{"compound": "ZnSiSe", "space_group": "Pmn21", "method": "G0W0 with spin-orbit coupling", "theoretical band gap [eV]": 2.4}
{"compound": "Ca3PbS4", "space_group": "P21/m", "method": "DFT (r2SCAN)", "volume [Å³ per atom]": 24}
{"compound": "FrLiAl4Sb2Te4", "space_group": "C2", "method": "r2SCAN+D4", "density [g/cm³]": 4.62, "energy above competing phases [meV/atom]": 20}
{"compound": "Al2Si2O7", "space_group": "C2/m", "method": "DFT (r2SCAN)", "theoretical least direct gap [eV]": 6.22}
{"compound": "Zr4AlN2", "space_group": "Cmcm", "method": "DFT (r2SCAN)", "bulk modulus [GPa]": 168}
{"compound": "LiAgInAlO4", "space_group": "P21/m", "method": "DFT (r2SCAN)", "bulk modulus [GPa]": 128}
{"compound": "Sc2Pt", "space_group": "Pnma", "system": "(102) surface", "method": "DFT (r2SCAN)", "surface energy [J/m²]": 1.4}
{"compound": "FeSc15O24", "space_group": "R-3", "method": "DFT (r2SCAN)", "remark": "the magnetic order is undecided", "largest atomic moment [μB]": 3.97, "magnetisation [T]": 0.12, "lead of parallel spins over the best other order [meV per magnetic atom]": 0.0}
{"compound": "Mg3Si2Se6", "space_group": "P-31c", "system": "(10-10) face", "method": "r2SCAN+rVV10", "surface energy [J/m²]": 0.6}
{"compound": "GaZrNbO6", "space_group": "P321", "method": "DFT (r2SCAN)", "energy of formation [eV per atom]": -2.9}
{"compound": "Cd21NiSe22", "space_group": "P-1", "system": "(011) face, no spin", "method": "DFT (r2SCAN)", "surface energy [J/m²]": 0.3}
{"compound": "TaVNiPt5", "space_group": "P4/mmm", "method": "DFT (r2SCAN)", "net moment [μB per atom]": 0.3}
{"compound": "MgTi3V2Si2O16", "space_group": "P-4", "method": "DFT (r2SCAN)", "net moment [μB per atom]": 0.0}
{"compound": "rock-salt SrTe", "space_group": "Fm-3m", "method": "hybrid DFT (HSE06)", "theoretical least direct gap [eV]": 3.26, "theoretical band gap with spin-orbit coupling [eV]": 2.14, "experimental value": "smallest direct gap = 3.6 eV (optical spectroscopy)"}
{"compound": "LiHf3N4", "space_group": "Pm-3m", "method": "DFT (r2SCAN)", "volume [Å³ per atom]": 11}
{"compound": "Mg2Ni21B6", "space_group": "Fm-3m", "method": "DFT (r2SCAN)", "remark": "the magnetic order is undecided", "largest atomic moment [μB]": 0.62, "magnetisation [T]": 0.00, "size of the spin polarisation at Fermi level [%]": 0.00, "lead of parallel spins over the best other order [meV per magnetic atom]": -2}
{"compound": "K2FeGeSi2O9", "space_group": "P-1", "method": "r2SCAN+U", "net moment [μB per atom]": 0.0}
{"compound": "Ir2Ge3", "space_group": "P63/mmc", "method": "DFT (r2SCAN)", "shear modulus [GPa]": 57, "Young's modulus [GPa]": 154}
{"compound": "Mg3Mn3V4O16", "space_group": "R32", "system": "ion: Cu, by: interstitial, directions: 1", "method": "r2SCAN+U (on a learned potential's structures, which DFT didn't relax again where its forces were small, with any size correction from that potential's own relaxations)", "migration barrier for interstitial Cu along the easiest path [eV]": 2.20}
{"compound": "Bi2Co2O7", "space_group": "Fd-3m", "method": "DFT (r2SCAN)", "bulk modulus [GPa]": 200}
{"compound": "MgHgCd2Se4", "space_group": "I-42m", "method": "r2SCAN+rVV10", "shear modulus [GPa]": 15, "Young's modulus [GPa]": 40}
{"compound": "Zr2Nb3AlGeSi2", "space_group": "P41", "system": "(110) face", "method": "DFT (r2SCAN)", "remark": "on (110), next to Nb and Zr", "barrier to splitting adsorbed CH4 in r2SCAN [eV]": 0.38, "barrier to splitting gaseous CH4 in r2SCAN [eV]": 0.09, "transition-state energy for splitting CH4 in r2SCAN [eV]": 0.09}
{"compound": "EuCo5", "space_group": "P6/mmm", "method": "DFT (r2SCAN)", "shear modulus [GPa]": 47, "Young's modulus [GPa]": 126}
{"compound": "Ba23HfN8F24", "space_group": "Cm", "system": "(010) surface", "method": "DFT (r2SCAN)", "surface energy [J/m²]": 1.0}